According to r²SCAN+SOC, intermetallic TaMo4 (I4/m) ((001) plane strained biaxially by +2.4%) has a density of states within about 0.2 eV of the Fermi level of 0.470 states/eV per atom, an energy relative to the unstrained cell of 28.31 meV/atom and a mean in-plane stress, positive in tension of 11.34 GPa.

At the PET-OMat-S (machine-learned potential) level, SrNiRuSiGe (C222_1) shows a formation energy of -0.55 eV/atom.

At the HISS level, CdRh2In (Fm-3m) shows a lowest optical phonon at the zone centre (negative if imaginary) of 170.5 cm⁻¹.

At the PET-MAD-S 1.6+D3(BJ) (machine-learned potential) level, sodium potassium rubidium fluoride (NaK2Rb2F5) (C2/m) (remark: without LO-TO splitting) shows a highest zone-center phonon of 284 cm-1.

According to r2SCAN meta-GGA, magnesium yttrium copper arsenide (MgYCuAs2) (Cm) has a highest zone-centre vibration of the computed cell of 320.9 cm⁻¹.

According to GGA-PBEsol, zirconium aluminum germanide (Zr2Al3Ge) (Pmm2) has an elastic Debye temperature of 380.6 K.

At the optB86b-vdW level, In3BP3As (R3m) (remark: doubtful: it includes the strain energy of another functional's geometry) shows a formation energy of 0.09 eV/atom.

According to OFR2, intermetallic Pt3Cd2Cu (P-3m1) has a volume of 15.7 Å³/atom.

According to mBJ, zirconium nitride (Zr3N4) (R-3m) (under biaxial strain of +1.6% in the (0001) plane, other dimensions fixed) has a calculated band gap of 1.62 eV. In experiments on unstrained Zr3N4 (cubic (c-Zr3N4), I-43d), the band gap is 1.6 eV.

At the r2SCAN meta-GGA level, lead hafnium niobium oxide (Pb2HfNbO6) (R3m) shows a formation energy of -2.43 eV/atom.

At the GGA-PBEsol level, Pt2SSe (P-4m2) (-3% uniaxial deformation along [110]) shows a volume of 19.6 Å³/atom.

According to r2SCAN meta-GGA, MgLu2N (P63/mmc) has a density of states within about 0.2 eV of the Fermi level of 0.895 states/eV per atom.

According to HSE06 hybrid DFT, mercury aluminum lead chloride (HgAl2PbCl4) (C2/m) (in the HgIn2PbCl4 lattice) has a calculated band gap of 0.00 eV.

At the SevenNet-l3i5 (machine-learned potential) level, beryllium mercury magnesium sulfide (BeHgMg2S4) (R3m) shows a shear modulus (Hill average) of 16.37 GPa, a Young's modulus (Hill average) of 44.77 GPa, an elastic constant C11 of 73.95 GPa, an elastic constant C12 of 45.94 GPa, an elastic constant C13 of 39.59 GPa and an elastic constant C33 of 115.8 GPa.

According to r2SCAN meta-GGA, MgZn3Se2Te2 (P3m1) has a volume of 26.7 Å³/atom.

According to optB88-vdW, SrGe4Se5 (Immm) (remark: doubtful: it includes the strain energy of another functional's geometry) has a formation energy of -0.61 eV/atom.

According to r²SCAN+D3(BJ)-ATM, Hg3ZnSeSTe2 (Amm2) has a formation energy of -0.30 eV/atom.

At the mBJ level, Cs2PbSe2O8 (R-3m) (in the Rb2PbSe2O8 lattice) shows a calculated band gap of 5.37 eV.

At the PET-OMat-S (machine-learned potential) level, beta-Ga2Se3 (Cc) (+4.5% biaxial strain in the (010) plane) shows a volume of 28.2 Å³/atom. In experiments on unstrained Ga2Se3 (Cc), the volume is 24.56 Å³/atom (diffraction).

At the PET-OMat-S (machine-learned potential) level, BeMg3Te3S (Cm) (remark: without LO-TO splitting) shows a highest zone-center phonon of 474 cm-1.

According to PET-OMat-S (machine-learned potential), intermetallic Mg4CuTl (I422) (remark: without LO-TO splitting) has a highest zone-center phonon of 239 cm-1.

At the MACE-MPA-0 (machine-learned potential) level, MoSi5C6 (P3m1) shows a lowest optical phonon at the zone centre (negative if imaginary) of 90.33 cm⁻¹.

According to PET-OMAD-S (machine-learned potential), CaMgZn2Bi2N6 (P1) has a shear modulus (Hill average) of 40.97 GPa, a Young's modulus (Hill average) of 109.3 GPa, a highest zone-centre vibration of the computed cell of 622.9 cm⁻¹, an energy of mixing from CaMg3Bi2N6 and CaZn3Bi2N6 in the P1 structure of -1.698 meV/atom, a Poisson's ratio (Hill average) of 0.334 and a longitudinal speed of sound in a polycrystal of 5.027 km/s.

At the PET-OMat-S (machine-learned potential) level, Ge3Si (P3m1) (under biaxial strain of +2% in the (0001) plane, other dimensions fixed) shows an energy relative to the unstrained cell of 9.195 meV/atom and a mean in-plane stress, positive in tension of 3.062 GPa.